DFT results

PBEsol gives Ta₃W₂Mo₃ (#47) a density of states within about 0.2 eV of the Fermi energy of 0.500 states/eV per atom.

LDA gives IrCu6 (R-3m) a density of states within about 0.2 eV of the Fermi energy of 0.397 states/eV per atom.

rev-vdW-DF2 predicts that NbMo₂Se₄Te₂ (#187) has a density of states within about 0.2 eV of the Fermi energy of 0.446 states/eV per atom, a spin polarization around the Fermi energy of -8.29 % and a maximum spin magnetic moment on a single atom of 0.234 Bohr magnetons.

HSE06 gives RhMn₃Ag₂ (#38) (remark: not the ground state) a density of states within about 0.2 eV of the Fermi energy of 0.390 states/eV per atom, a spin polarization around the Fermi energy of -27.66 % and a maximum spin magnetic moment on a single atom of 4.460 Bohr magnetons.

HSE06 gives B19 TiPd (Pmma) (-3.6% uniaxial strain along [100], other dimensions held) a density of states within about 0.2 eV of the Fermi energy of 0.695 states/eV per atom, an average band velocity magnitude at EF of 3.980 10⁵ m/s, a strain energy of 18.00 meV per atom and a σ_uniaxial (tensile > 0) of -10.93 GPa.

r²SCAN gives Gd3Ag3Si2Ge (P-62m) a density of states within about 0.2 eV of the Fermi energy of 0.143 states/eV per atom, a spin polarization around the Fermi energy of 1.01 %, a GH of 53.18 GPa, a Hill-averaged Young's modulus of 133.0 GPa, an elastic modulus C11 of 145.6 GPa and an elastic modulus C12 of 47.22 GPa.

PBEsol gives Hf₂Zr₂CN₃ (#156) (pressure: 1.5 GPa) a density of states within about 0.2 eV of the Fermi energy of 0.257 states/eV per atom.

r²SCAN+rVV10 predicts that Ni₃AgSn₂Sb (#8) (biaxially strained by -3% in the (100) plane) has a density of states within about 0.2 eV of the Fermi energy of 0.440 states/eV per atom, a strain energy of 15.94 meV per atom and an average in-plane normal stress (+ tensile, − compressive) of -4.816 GPa.

LDA predicts that FeCuGa2 (P4/mmm) (-2.4% uniaxial strain along [001]) (remark: doubtful: it relaxed to a cell whose proportions differ from the given one's by over 8%) has a density of states within about 0.2 eV of the Fermi energy of 0.633 states/eV per atom, an average band velocity magnitude at EF of 3.875 10⁵ m/s, a maximum spin magnetic moment on a single atom of 0.000 Bohr magnetons, a strain energy of 2.851 meV per atom and a σ_uniaxial (tensile > 0) of -3.182 GPa.

BEEF-vdW gives Ru3AlCo3 (R3m) (remark: not the ground state) a density of states within about 0.2 eV of the Fermi energy of 1.273 states/eV per atom, a spin polarization around the Fermi energy of -20.98 % and a maximum spin magnetic moment on a single atom of 1.586 Bohr magnetons.

r²SCAN predicts that MnFe (#51) has a density of states within about 0.2 eV of the Fermi energy of 1.110 states/eV per atom and an average band velocity magnitude at EF of 3.183 10⁵ m/s.

PBEsol predicts that IrRe₃ (#221) (remark: doubtful) has a density of states within about 0.2 eV of the Fermi energy of 0.681 states/eV per atom and an average band velocity magnitude at EF of 5.567 10⁵ m/s.

vdW-DF-cx predicts that Mn5Ir4 (I4/mmm) (at 12 GPa) (remark: not the ground state) has a density of states within about 0.2 eV of the Fermi energy of 1.235 states/eV per atom, a spin polarization around the Fermi energy of 4.08 % and a maximum spin magnetic moment on a single atom of 1.702 Bohr magnetons.

PBEsol gives SmRhP (#109) a density of states within about 0.2 eV of the Fermi energy of 3.448 states/eV per atom, a spin polarization around the Fermi energy of 83.57 % and a maximum spin magnetic moment on a single atom of 5.446 Bohr magnetons.

r²SCAN gives SrNiRuGe₂ (#119) (biaxially strained by +1.6% in the (100) plane) a density of states within about 0.2 eV of the Fermi energy of 0.327 states/eV per atom, a strain energy of 3.995 meV per atom and an average in-plane normal stress (+ tensile, − compressive) of 2.229 GPa.

r²SCAN gives Co₃NiAl₂ (#8) a density of states within about 0.2 eV of the Fermi energy of 0.627 states/eV per atom, a spin polarization around the Fermi energy of -43.02 % and a maximum spin magnetic moment on a single atom of 1.646 Bohr magnetons.

r²SCAN gives Rh7Al (Fm-3m) a density of states within about 0.2 eV of the Fermi energy of 0.944 states/eV per atom, a GH of 146.2 GPa, a Hill-averaged Young's modulus of 370.5 GPa, an elastic modulus C11 of 398.6 GPa, an elastic modulus C12 of 198.4 GPa and an elastic modulus C44 of 188.5 GPa.

PBEsol gives LaPtAu₂ (#15) (pressure: 4.5 GPa) a density of states within about 0.2 eV of the Fermi energy of 0.443 states/eV per atom.

PBEsol predicts that Lu₃IrO (#167) has a density of states within about 0.2 eV of the Fermi energy of 0.851 states/eV per atom.

PBEsol+SOC gives W₃Si₂ (#127) (biaxially strained by +2% in the (001) plane) a density of states within about 0.2 eV of the Fermi energy of 0.552 states/eV per atom.

r²SCAN predicts that Yb₂Eu₂Bi₂O (#139) (biaxially strained by +3% in the (001) plane) (remark: doubtful: the average over energy may be far from the value at the Fermi level itself, and can even change the other way) has a density of states within about 0.2 eV of the Fermi energy of 0.768 states/eV per atom.

BEEF-vdW gives Au6InSn2 (C2/m) a density of states within about 0.2 eV of the Fermi energy of 0.349 states/eV per atom.

r²SCAN gives uranium dibismuthide (UBi₂) (#129) (remark: not the ground state) a density of states within about 0.2 eV of the Fermi energy of 1.475 states/eV per atom, a spin polarization around the Fermi energy of 61.36 % and a maximum spin magnetic moment on a single atom of 2.439 Bohr magnetons. In the lab, it shows an ordered moment of 2.1 μB (for U).

rVV10 gives VWMoMn (#131) a density of states within about 0.2 eV of the Fermi energy of 0.466 states/eV per atom.

LDA gives Y₃RuSn₃Ge₂ (#189) (+1.5% axial strain in the [11̄00] direction) a density of states within about 0.2 eV of the Fermi energy of 0.525 states/eV per atom.

TPSS gives niobium (Nb) (#227) a density of states within about 0.2 eV of the Fermi energy of 1.012 states/eV per atom and a ΔE vs. BCC of 179.2 meV per atom.

PBEsol gives PtNiCu2Al6 (P3m1) a density of states within about 0.2 eV of the Fermi energy of 0.188 states/eV per atom.

r²SCAN predicts that Sc₂Rh₄Ag₂B (#139) has a density of states within about 0.2 eV of the Fermi energy of 0.265 states/eV per atom.

HSEsol gives Ti₂Mo₅Co (#47) (+1% axial strain in the [100] direction) a density of states within about 0.2 eV of the Fermi energy of 0.543 states/eV per atom, a spin polarization around the Fermi energy of 20.10 % and a maximum spin magnetic moment on a single atom of 1.796 Bohr magnetons.

WC predicts that rock-salt HgTe (Fm-3m) (at 4 GPa) has a density of states within about 0.2 eV of the Fermi energy of 0.514 states/eV per atom and an average band velocity magnitude at EF of 9.223 10⁵ m/s.

PBEsol predicts that Au₅Zn₄Ge (#123) (pressure: 4 GPa) has a density of states within about 0.2 eV of the Fermi energy of 0.227 states/eV per atom.

SCAN predicts that CdAsP (#5) (pressure: 2 GPa) has a density of states within about 0.2 eV of the Fermi energy of 0.290 states/eV per atom.